Simulation summary

Crystal & Symmetry & System & Functional & Remark & Result & lab value \\
\hline
Ti2Nb2C3N & I4/mmm & - & r²SCAN & - & average DOS within approximately ±0.4 eV of the Fermi level 0.314 states/eV per atom & - \\
zeta′-Au5Sn & - & palladium incorporated on the gold sublattice (next to 10 Au and 2 Sn), 20% Pd-doped & PW91 & - & average DOS within approximately ±0.4 eV of the Fermi level 0.335 states/eV per atom & - \\
cubic LaFeO3 (lanthanum iron oxide) & Pm-3m & - & PBE & - & average DOS within approximately ±0.4 eV of the Fermi level 0.461 states/eV per atom; spin polarization near EF -61.35 %; largest local spin magnetic moment μ_spin 2.385 μB & LaFeO3 (Pnma): ordered moment 4.4 μB (for Fe, 110 K, neutron powder diffraction) \\
tetragonal LaRu2P2 & I4/mmm & selenium incorporated on the phosphorus sublattice, 1 out of 10 & PBE & - & average DOS within approximately ±0.4 eV of the Fermi level 0.516 states/eV per atom & - \\
hexagonal TaWTe4 & P-6m2 & neutral tantalum vacancy, cell size N_atoms = 24 & optB88-vdW & doubtful & average DOS within approximately ±0.4 eV of the Fermi level 0.292 states/eV per atom & - \\
tetragonal ZrCuSi2 & P4/nmm & tantalum incorporated on the zirconium sublattice, 25% Ta-doped & PBEsol & - & average DOS within approximately ±0.4 eV of the Fermi level 0.259 states/eV per atom & - \\
Ta2Nb2CN3 & P3m1 & Bi substituting for Nb (next to 6 N), 12.5% Bi & vdW-DF & - & average DOS within approximately ±0.4 eV of the Fermi level 0.381 states/eV per atom & - \\
triclinic CuIn2Al3O8 & P1 & gallium incorporated on the indium sublattice (site 2 of 2), 1 out of 4 & PBE & doubtful & average DOS within approximately ±0.4 eV of the Fermi level 0.037 states/eV per atom & - \\
monoclinic ordered Zr0.75Ti0.25Si & Pm & indium incorporated on the silicon sublattice (site 2 of 4), 1 out of 16 & r²SCAN & - & average DOS within approximately ±0.4 eV of the Fermi level 0.342 states/eV per atom & - \\
Ta2MoWSe8 & Imm2 & - & r2SCAN+rVV10 & - & average DOS within approximately ±0.4 eV of the Fermi level 0.348 states/eV per atom & - \\
In2PSb & R3m & S substituting for P, 25% S & PBE & - & average DOS within approximately ±0.4 eV of the Fermi level 0.155 states/eV per atom & - \\
trigonal ZrTa2C3 & P-3m1 & vanadium incorporated on the zirconium sublattice, 1 out of 4 & vdW-DF-cx & - & average DOS within approximately ±0.4 eV of the Fermi level 0.348 states/eV per atom & - \\
monoclinic TiNbAl6 & C2/m & neutral hydrogen at an interstitial site, cell size N_atoms = 24 & r²SCAN & - & average DOS within approximately ±0.4 eV of the Fermi level 0.243 states/eV per atom & - \\
Nb2AlC MAX phase & P63/mmc & neutral H interstitial, 32-atom cell & RPBE & - & average DOS within approximately ±0.4 eV of the Fermi level 0.358 states/eV per atom & - \\
hexagonal Si2CGe & P63mc & neutral silicon antisite on the carbon site, cell size N_atoms = 32 & GFN1-xTB (tight binding) & - & average DOS within approximately ±0.4 eV of the Fermi level 0.094 states/eV per atom & - \\
HfTiSi4 & Amm2 & neutral Si vacancy (site 2 of 4), 30-atom cell & r²SCAN & - & average DOS within approximately ±0.4 eV of the Fermi level 0.265 states/eV per atom & - \\
tetragonal TaV2 & I41/amd & hafnium incorporated on the vanadium sublattice, 6.25% Hf doping, -1.5% biaxial strain in the (001) plane & PBEsol & doubtful: the average over energy may be far from the value at the Fermi level itself, and can even change the other way & average DOS within approximately ±0.4 eV of the Fermi level 1.015 states/eV per atom & - \\
Ta6SnGe & Pm-3 & As substituting for Ge, 1 in 4 & LDA & doubtful & average DOS within approximately ±0.4 eV of the Fermi level 0.837 states/eV per atom & - \\
SnGe7 & Amm2 & As substituting for Ge (site 2 of 5), 14.3% As & PBEsol & - & average DOS within approximately ±0.4 eV of the Fermi level 0.261 states/eV per atom & - \\
cubic Ag (metallic silver) & Fm-3m & - & PBE & doubtful & average DOS within approximately ±0.4 eV of the Fermi level 0.273 states/eV per atom & - \\
PtPdSi2 & P4mm & As substituting for Si (next to 4 Pd and 2 Pt), 1 in 16 & r²SCAN & - & average DOS within approximately ±0.4 eV of the Fermi level 0.246 states/eV per atom & - \\
cubic LiSc2Pt & Fm-3m & yttrium incorporated on the scandium sublattice, 1 out of 16 & r²SCAN & - & average DOS within approximately ±0.4 eV of the Fermi level 0.591 states/eV per atom & - \\
trigonal TiPd2Te4Se2 & P3m1 & chlorine incorporated on the tellurium sublattice (site 1 of 4), 1 out of 16 & PBE+D3(BJ) & - & average DOS within approximately ±0.4 eV of the Fermi level 0.543 states/eV per atom & - \\
C15 Laves phase BaPd2 & Fd-3m & Au substituting for Pd, 1 in 16 & RPBE & doubtful & average DOS within approximately ±0.4 eV of the Fermi level 0.342 states/eV per atom & - \\